{"formula": "CuGe2Sb2As", "sg": "No. 8", "xc": "optB88-vdW", "density of states within about 0.4 eV of the Fermi level [states/eV per atom]": 0.148}
{"formula": "MgK2ZnH4F2", "sg": "I4/mmm", "xc": "B3LYP", "remark": "doubtful: the cell and its end members may not have kept one structure", "energy of mixing from MgK2ZnF6 and MgK2ZnH6 in the Fm-3m structure [meV/atom]": -19.43}
{"formula": "AlTlZnSe3Te", "sg": "No. 1", "case": "-0.5% biaxial strain in the (001) plane", "xc": "B3LYP", "volume [Å³/atom]": 30}
{"formula": "Zr3ZnGa3Ge2", "sg": "P-62m", "xc": "PBEsol", "density of states within about 0.2 eV of the Fermi level [states/eV per atom]": 0.535, "elastic constant C11 [GPa]": 132.2, "elastic constant C12 [GPa]": 132.8, "elastic constant C13 [GPa]": 85.39, "elastic constant C33 [GPa]": 189.2, "elastic constant C44 [GPa]": 43.61}
{"formula": "PbSn4Se5", "sg": "No. 87", "case": "at 8 GPa", "xc": "PBEsol", "lowest optical phonon at the zone centre (negative if imaginary) [cm⁻¹]": 40.86}
{"formula": "MgCdS2", "sg": "R3m", "case": "+1% uniaxial strain along [0001]", "xc": "PET-OMat-S+D3(BJ) (machine-learned potential)", "mean lattice thermal conductivity at 300 K [W/(m K)]": 11.28, "lattice thermal conductivity across the c axis at 300 K [W/(m K)]": 12.59, "lattice thermal conductivity along the c axis at 300 K [W/(m K)]": 8.656, "mean lattice thermal conductivity at 300 K with a single isotope of each element [W/(m K)]": 11.66}
{"formula": "Rh5Ti", "sg": "No. 65", "case": "at 15 GPa", "xc": "HSE06", "lowest optical phonon at the zone centre (negative if imaginary) [cm⁻¹]": 151.6}
{"formula": "AsSeBr", "sg": "No. 186", "xc": "rev-vdW-DF2", "formation energy [eV/atom]": -0.4}
{"formula": "Mn2GeS4", "sg": "I-42m", "xc": "r2SCAN", "remark": "doubtful: it relaxed to a cell whose proportions differ from the given one's by over 8%", "volume [Å³/atom]": 23, "measured": "Mn2GeS4 (Pnma): volume = 20.55 Å³/atom (diffraction)"}
{"formula": "GeSn3Te3Se", "sg": "Amm2", "xc": "r2SCAN", "lowest optical phonon at the zone centre (negative if imaginary) [cm⁻¹]": 26.40}
{"formula": "Ni6Te3Se", "sg": "No. 146", "xc": "MACE-MPA-0 (machine-learned potential)", "lowest optical phonon at the zone centre (negative if imaginary) [cm⁻¹]": 85.88}
{"formula": "PdBaO3", "sg": "No. 182", "xc": "r2SCAN", "volume [Å³/atom]": 17}
{"formula": "AgYBaSe3", "sg": "No. 63", "xc": "PBEsol", "remark": "without LO-TO splitting", "highest zone-center phonon [cm-1]": 194}
{"formula": "HgCdSeTe", "sg": "No. 187", "xc": "rVV10", "volume [Å³/atom]": 34}
{"formula": "V2TiTa3C6", "sg": "No. 156", "xc": "PET-OMAD-S (machine-learned potential)", "lowest optical phonon at the zone centre (negative if imaginary) [cm⁻¹]": 79.86}
{"formula": "B3 BeS", "case": "+3% biaxial strain in the (001) plane, other dimensions held", "xc": "HSE06", "theoretical smallest direct gap [eV]": 6.376}
{"formula": "Rb4Na2PAs", "sg": "P-6m2", "xc": "r²SCAN+SOC", "formation energy [eV/atom]": -0.4}
{"formula": "InAu5Ge", "sg": "No. 123", "xc": "mBEEF", "remark": "doubtful: it includes the strain energy of another functional's geometry", "formation energy [eV/atom]": -0.1}
{"formula": "LuNaS2", "sg": "No. 166", "case": "+3% biaxial strain in the (0001) plane, other dimensions held", "xc": "PBEsol", "static dielectric constant": 15}
{"formula": "GaInN2", "sg": "No. 166", "case": "-0.8% biaxial strain in the (10-10) plane", "xc": "r2SCAN", "volume [Å³/atom]": 11}
{"formula": "Cd3MgSeS3", "sg": "No. 160", "xc": "WC", "volume [Å³/atom]": 25}
{"formula": "ZrSe2", "sg": "No. 166", "case": "-1.5% biaxial strain in the (0001) plane", "xc": "HSEsol", "theoretical band gap [eV]": 0.7, "measured": "unstrained ZrSe2 (phase not stated): band gap = 1.2 eV (single crystal, 298 K, indirect, E perpendicular to c, optical transmission)"}
{"formula": "Al4InP4Sb", "sg": "I-4", "xc": "r2SCAN", "volume [Å³/atom]": 23}
{"formula": "TaRbSCl4", "sg": "No. 5", "case": "+2% biaxial strain in the (010) plane, other dimensions held", "xc": "PBEsol", "theoretical band gap [eV]": 2.3}
{"formula": "Au2KRbC4", "sg": "No. 139", "xc": "TM", "electron effective mass [m_e]": 0.48}
{"formula": "Ga", "sg": "No. 166", "xc": "HSE06", "theoretical band gap [eV]": 0.0, "measured": "Ga (Cmce): band gap = 0 eV (a metal, no gap)"}
{"formula": "AlKF2Cl2", "sg": "No. 123", "xc": "r2SCAN", "lowest optical phonon at the zone centre (negative if imaginary) [cm⁻¹]": 109.7}
{"formula": "Ta2NbVN4", "sg": "Pmm2", "xc": "PBEsol", "density of states within about 0.2 eV of the Fermi level [states/eV per atom]": 0.088, "shear modulus (Hill average) [GPa]": 245.0, "Young's modulus (Hill average) [GPa]": 595.1, "Poisson's ratio (Hill average)": 0.215, "longitudinal speed of sound in a polycrystal [km/s]": 7.653, "transverse speed of sound in a polycrystal [km/s]": 4.613}
{"formula": "Al2Sr3As4", "sg": "No. 15", "case": "+0.75% biaxial strain in the (100) plane", "xc": "PBEsol", "volume [Å³/atom]": 27}
{"formula": "Sn2Sb2Te4Se", "sg": "No. 8", "xc": "PBEsol", "remark": "doubtful: differences from other cells or methods may come from unequal k-meshes, smearings or other settings", "highest zone-centre vibration of the computed cell [cm⁻¹]": 137.2}
{"formula": "alpha-CO", "case": "at 0.5 GPa", "xc": "vdW-DF3-opt2", "volume [Å³/atom]": 18}
{"formula": "InAlO2", "sg": "No. 107", "case": "+1% uniaxial strain along [110]", "xc": "r2SCAN", "volume [Å³/atom]": 15}